r2SCAN+U predicts that FeVO$_{4}$·H$_{2}$O in P$\bar{1}$, no. 2 has a V/N of 10.6 Å³ per atom. In experiments on it, the volume is 10.54 Å³/atom (diffraction).
r2SCAN+rVV10 gives BaGa$_{2}$Se$_{2}$S$_{2}$ in Cccm, no. 66 a V/N of 27.1 Å³ per atom.
r2SCAN gives beta-AgVO$_{3}$ in Cm, no. 8 a V/N of 12.5 Å³ per atom. In experiments on AgVO3 (C2/c), the volume is 14.08 Å³/atom (diffraction).
r2SCAN+U gives Sr$_{4}$CoTiO$_{8}$ in Cmmm, no. 65 a V/N of 13.0 Å³ per atom.
r2SCAN gives La$_{3}$Re$_{2}$O$_{10}$ in C2/m, no. 12 a V/N of 13.3 Å³ per atom. Experimentally, it has a volume of 13.31 Å³/atom (diffraction).
r2SCAN gives Na$_{5}$AuO$_{4}$ in C2/m, no. 12 a V/N of 14.5 Å³ per atom.
r2SCAN gives In2(CN2)3 in R-3c a V/N of 14.1 Å³ per atom.
r2SCAN+rVV10 predicts that Ba$_{3}$Al$_{2}$S$_{6}$ in C2/c, no. 15 has a V/N of 26.7 Å³ per atom.
r2SCAN gives BaSnGe3O9 in P-6c2 a V/N of 15.3 Å³ per atom. Experiment gives BaSnGe3O9 (P-6c2) a volume of 15.04 Å³/atom (diffraction).
r2SCAN predicts that KGd(CO3)2 in C2/c has a V/N of 13.3 Å³ per atom.
r2SCAN predicts that PtSnSe in Pca21 has a V/N of 21.0 Å³ per atom.
r2SCAN gives langasite-type La$_{3}$Ga$_{5}$SnO$_{14}$ a V/N of 13.3 Å³ per atom. When it is measured, the volume is 13.19 Å³/atom (diffraction).